formula & symmetry & system & method & remark & result & measured \\
\hline
MoCrS2Se2 & P3m1 & - & rev-vdW-DF2 & - & lattice constant a 3.183 Å; lattice constant c 12.63 Å; density 5.542 g/cm³; mean distance to the nearest neighbour 2.399 Å; shortest distance from Mo to its first shell of neighbours 2.404 Å; longest distance from Mo to its first shell of neighbours 2.525 Å & - \\
La5Ge3 & P63/mcm & - & GGA-PBEsol & - & lattice constant a 8.918 Å; lattice constant c 6.761 Å; density 6.508 g/cm³; mean distance to the nearest neighbour 3.105 Å & a = 8.941, c = 6.878 Å \\
Pd3Ni5Si8 & Pm & - & GGA-PBE & - & lattice constant a 7.914 Å; lattice constant b 3.410 Å; lattice constant c 7.943 Å; density 6.514 g/cm³; mean distance to the nearest neighbour 2.332 Å; β of the conventional cell 95.17 ° & - \\
EuAu4Sn2 & I4/mcm & - & PBE+U & - & lattice constant a 8.745 Å; lattice constant c 8.684 Å & - \\
SrFe2P4O14 & P-1 & (001) plane strained biaxially by -1.5% & GGA-PBEsol & not the ground state & lattice constant a 4.745 Å; lattice constant b 7.039 Å; lattice constant c 7.959 Å; density 3.581 g/cm³; mean distance to the nearest neighbour 1.614 Å; shortest distance from Fe to its first shell of neighbours 1.936 Å & SrFe2P4O14 (P-1): a = 4.795, b = 7.108, c = 7.83 Å (diffraction, on the paper's own axes) \\
berthierite (FeSb2S4) & Pnma & under an applied pressure of 4 GPa & r²SCAN & - & lattice constant a 10.99 Å; lattice constant b 3.611 Å; lattice constant c 13.34 Å; density 5.366 g/cm³; mean distance to the nearest neighbour 2.343 Å; shortest distance from Fe to its first shell of neighbours 2.213 Å & FeSb2S4 (Pnma): a = 11.401, b = 3.758, c = 14.148 Å (diffraction, on the paper's own axes); FeSb2S4 (berthierite, Pnma) at ambient pressure: density = 4.64 g/cm³ \\
CaCu5-type LaNi5 & P6/mmm & -1.6% biaxial strain in the (0001) plane & GGA-PBEsol & - & lattice constant a 4.838 Å; lattice constant c 3.967 Å; density 8.930 g/cm³; mean distance to the nearest neighbour 2.484 Å; shortest distance from Ni to its first shell of neighbours 2.419 Å; longest distance from Ni to its first shell of neighbours 2.426 Å & unstrained LaNi5 (P6/mmm): a = 5.013, c = 3.983 Å, density = 8.3 g/cm³ \\
trigonal Se & P3_221 & (0001) plane strained biaxially by -0.8% & PBE+D3(BJ) & - & lattice constant a 4.025 Å; lattice constant c 5.155 Å; density 5.439 g/cm³; mean distance to the nearest neighbour 2.447 Å; shortest distance from Se to its first shell of neighbours 2.447 Å; longest distance from Se to its first shell of neighbours 2.447 Å & unstrained Se (gray hexagonal, P3121): a = 4.366, c = 4.954 Å; unstrained Se (hexagonal chains, P3121): density = 4.81 g/cm³ (298 K) \\
WMoS2Se2 & Pm & - & PBE+D3(BJ) & - & lattice constant a 5.560 Å; lattice constant b 3.214 Å; lattice constant c 12.52 Å; density 7.452 g/cm³; mean distance to the nearest neighbour 2.444 Å; β of the conventional cell 90.88 ° & - \\
HfZrCN & R3m & - & GGA-PBEsol & - & lattice constant a 3.241 Å; lattice constant c 15.89 Å; density 10.20 g/cm³; mean distance to the nearest neighbour 2.281 Å & - \\
In2NP & P3m1 & - & GGA-PBEsol & - & lattice constant a 3.817 Å; lattice constant c 6.378 Å; density 5.666 g/cm³; mean distance to the nearest neighbour 2.265 Å & - \\
SnGeSi & P3m1 & -3% uniaxial strain along [11-20] & r²SCAN & - & lattice constant a 4.169 Å; lattice constant c 10.29 Å; density 4.802 g/cm³; mean distance to the nearest neighbour 2.500 Å; shortest distance from Ge to its first shell of neighbours 2.407 Å; longest distance from Ge to its first shell of neighbours 2.633 Å & - \\
Dy2Cr15Si2 & R-3m & - & GGA-PBE & - & lattice constant a 8.279 Å; lattice constant c 13.04 Å & - \\
PrYCo2Si2 & P63/mmc & - & GGA-PBE & - & lattice constant a 3.968 Å; lattice constant c 16.65 Å & - \\
L12 Ni3Mn & Pm-3m & (111) plane strained biaxially by +0.5% & GGA-PBEsol & - & lattice constant a 3.513 Å; density 8.847 g/cm³; mean distance to the nearest neighbour 2.478 Å; shortest distance from Ni to its first shell of neighbours 2.478 Å; longest distance from Ni to its first shell of neighbours 2.490 Å; strain normal to the (111) plane -0.257 % & unstrained Ni3Mn (L1_2, Pm-3m): a = 3.593 Å \\
TeSe2 & P43212 & +2% biaxial strain in the (110) plane & GGA-PBE & - & lattice constant a 6.534 Å; lattice constant c 9.358 Å; density 4.748 g/cm³; mean distance to the nearest neighbour 2.614 Å; shortest distance from Te to its first shell of neighbours 2.613 Å; longest distance from Te to its first shell of neighbours 2.824 Å & - \\
Eu2YCo13C2 & P6/mmm & - & PBE+U & - & lattice constant a 5.059 Å; lattice constant c 10.56 Å & - \\
HfWO4 & Cmmm & -1% uniaxial deformation along [001] & r²SCAN & - & lattice constant a 6.783 Å; lattice constant b 6.963 Å; lattice constant c 3.021 Å; density 9.924 g/cm³; mean distance to the nearest neighbour 2.030 Å; shortest distance from W to its first shell of neighbours 2.004 Å & - \\
CuIn2Sn2 & C2/c & - & GGA-PBEsol & - & lattice constant a 6.222 Å; lattice constant b 11.79 Å; lattice constant c 6.213 Å; density 7.730 g/cm³; mean distance to the nearest neighbour 2.724 Å; β of the conventional cell 90.71 ° & - \\
eta-AuSn4 & Ccce & (010) plane strained biaxially by +1.5% & r²SCAN & - & lattice constant a 6.589 Å; lattice constant b 11.80 Å; lattice constant c 6.633 Å; density 8.650 g/cm³; mean distance to the nearest neighbour 2.907 Å; shortest distance from Sn to its first shell of neighbours 2.907 Å & AuSn4 (Ccce): a = 6.516 Å (298 K, Bond X-ray diffractometry, on the paper's own axes); unstrained AuSn4 (η, PtSn4 type, Aea2): density = 9.2 g/cm³ \\
α-WB & I41/amd & -3% uniaxial strain along [110] & r²SCAN & - & lattice constant a 3.090 Å; lattice constant c 17.11 Å; density 15.84 g/cm³; mean distance to the nearest neighbour 2.065 Å; shortest distance from B to its first shell of neighbours 1.868 Å; longest distance from B to its first shell of neighbours 1.868 Å & unstrained WB (I41/amd): a = 3.116, c = 16.91 Å; unstrained WB (δ, tetragonal, I41/amd): density = 15.74 g/cm³ (theoretical (X-ray) density) \\
GeSSe & P-3m1 & (0001) plane strained biaxially by +1.5% & PBE+D3(BJ) & - & lattice constant a 3.550 Å; lattice constant c 11.54 Å; density 4.844 g/cm³; mean distance to the nearest neighbour 2.508 Å; shortest distance from Se to its first shell of neighbours 2.555 Å; longest distance from Se to its first shell of neighbours 2.555 Å & unstrained GeSSe (β): density = 3.6 g/cm³ (phase obtained by shock compression) \\
h-BN & P6_3/mmc & (0001) plane strained biaxially by -1% & rev-vdW-DF2 & - & lattice constant a 2.487 Å; lattice constant c 6.575 Å; density 2.341 g/cm³; mean distance to the nearest neighbour 1.436 Å; shortest distance from B to its first shell of neighbours 1.436 Å; longest distance from B to its first shell of neighbours 1.436 Å & unstrained BN (hexagonal, P63/mmc): a = 2.507 Å, density = 2.29 g/cm³ (specific gravity, displacement) \\
Fe5Co2Ni3 & P4/mmm & - & GGA-PBE & - & lattice constant a 2.532 Å; lattice constant c 17.70 Å; density 8.390 g/cm³; mean distance to the nearest neighbour 2.515 Å & - \\